Calculated properties

DFT (r2SCAN) gives wurtzite ZnO (space group P63mc) (+4.5% shear strain between [1-100] and [11-20]) an E(ε) − E(0) of 3.030 meV per atom and a shear stress of 1.832 GPa.
DFT-PBEsol predicts that Mg4TiAg (space group P4/mmm) has a mean atomic volume of 19.4 Å3/atom.
PET-OMat-S (machine-learned potential) gives hexagonal ScCu2Al3 (space group P6/mmm) a bulk modulus K of 98 GPa.
DFT (LDA) gives tetragonal BaScZn (space group P4/mmm) a formation energy of 0.02 eV per atom.
rVV10 predicts that monoclinic PoCl (space group C2/m) has a bulk modulus K of 19 GPa.
DFT-PBEsol predicts that tetragonal ReAlPb (space group P4/nmm) has a lowest Γ-point phonon frequency excluding acoustic modes (imaginary reported as negative) of 46.26 cm-1.
DD-PBE0 predicts that anatase (TiO2) (+1.5% uniaxial strain along [100]) has a calculated band gap of 3.53 eV. When unstrained TiO2 (I41/amd) is measured, the optical gap is 3.2 eV (the edge, not the first allowed direct transition, at room temperature, by optical absorption).
DFT-PBEsol gives rhombohedral GaAlNAs (space group R3m) (on the lattice of GaAlNP) a lowest Γ-point phonon frequency excluding acoustic modes (imaginary reported as negative) of 43.98 cm-1.
HSE03 predicts that AgGaTe2 (space group R3m) has a N(E) within ~0.2 eV of EF of 0.141 states/eV per atom.
hybrid DFT (HSE06) predicts that tetragonal Mg2SnGeAs4 (space group I-4) has a calculated direct band gap of 1.375 eV.
DFT-PBEsol gives rhombohedral TlGeI3 (space group R-3) a bulk modulus K of 17 GPa.
WC gives RbNaMg2As2 (space group P4mm) (remark: doubtful) a hole effective mass mh* harmonically averaged over directions of 0.600 m₀.